Compound  Symmetry  System  Theory  Cell volume per atom [Å³ per atom]  experiment
vanadium niobium tungsten carbide VNbWC3  I4mm, no. 107  -  r2SCAN  10.3  -
Ti3Sn  Pm-3m  +1% uniaxial strain along [111]  r2SCAN  18.0  -
hafnium titanium tin oxide HfTiSnO6  P312, no. 149  at 1.5 gigapascals  PET-OMAD-S+D3(BJ) (machine-learned potential)  11.1  -
Cu3AgSi2Se6  P1, no. 1  -  r2SCAN  21.6  -
Sr4SnGeO8  C2/m, no. 12  -  SevenNet-0 (machine-learned potential)  14.4  -
In3Al2P2Sb3  R3m, no. 160  -  N12  28.1  -
intermetallic ZrPt2Ag  P4/mmm, no. 123  -  PBEsol  16.8  -
magnesium cadmium oxide MgCdO2  R-3m, no. 166  +2% equibiaxial strain in (0001)  PBEsol  11.5  -
strontium beryllium phosphide Sr2BeP2  Cmc2_1, no. 36  -  PET-OMat-S (machine-learned potential)  24.8  -
Zn2TeS  P1, no. 1  -  PET-OMat-S+D3(BJ) (machine-learned potential)  23.7  -
tetragonal YC2  I4/mmm  -  LDA  13.2  volume 13.95 Å³/atom (diffraction)
Ga2Al2PAs3  R3m, no. 160  -  r2SCAN  22.2  -
potassium mercury tin selenide K2HgSnSe4  I-42m, no. 121  +3% equibiaxial strain in (001)  PBEsol  29.3  unstrained K2HgSnSe4 (I-42m): volume 28.27 Å³/atom (diffraction)
V3Cr2W7  Immm  +3.6% biaxial strain in the (100) plane  PET-OMAD-S (machine-learned potential)  14.7  -
intermetallic HfRuIrIn  F-43m, no. 216  -  WC  16.5  -
GaAl3N3P  Cm  -1.5% biaxial strain in the (010) plane  HISS  12.4  -
thallium rubidium bismuth sulfide TlRbBi2S4  C2, no. 5  -  PBEsol  29.7  -
cobalt nickel arsenide CoNiAs  P4/nmm, no. 129  -  HSE06  12.0  -
Ir3Zn  P4/mmm  -  SevenNet-l3i5 (machine-learned potential)  14.6  -
MgZnHg4Se4Te2  Cm, no. 8  -  r2SCAN  29.6  -
Ag3SbS2TeSe  P1, no. 1  -  HSE06  27.4  -
Mg4SSe3  R3m, no. 160  -  r2SCAN  25.4  -
calcium cadmium oxide Ca2CdO3  Immm, no. 71  -  PBEsol  14.1  -
MgTe  F-43m  -  PET-OMAD-S (machine-learned potential)  33.4  MgTe (P63mc): volume 32.42 Å³/atom (diffraction)
intermetallic PdNiBi  P-62m, no. 189  -  r2SCAN+rVV10  17.4  -
intermetallic IrSn2  Fm-3m, no. 225  -  PBEsol  21.3  volume 21.22 Å³/atom (diffraction)
calcium germanide CaGe  Cmcm, no. 63  -  PET-OMAD-S (machine-learned potential)  24.0  -
yttrium lead germanide YPbGe  Pm, no. 6  -  rev-vdW-DF2  25.6  -
intermetallic Pd2AuZn3  P4/mmm, no. 123  at 2.5 gigapascals  AM05  14.0  -
scandium aluminum oxide ScAlO3  P2_1/m, no. 11  -  LDA  11.5  ScAlO3 (Pnma): volume 9.30 Å³/atom (diffraction)
cinnabar (HgS)  -  -1.5% equibiaxial strain in (10-10)  rev-vdW-DF2  24.2  unstrained HgS (P3221): volume 23.55 Å³/atom (diffraction)
barium tantalum oxide BaTaO3  P4/mmm, no. 123  -  MACE-MPA-0 (machine-learned potential)  14.1  -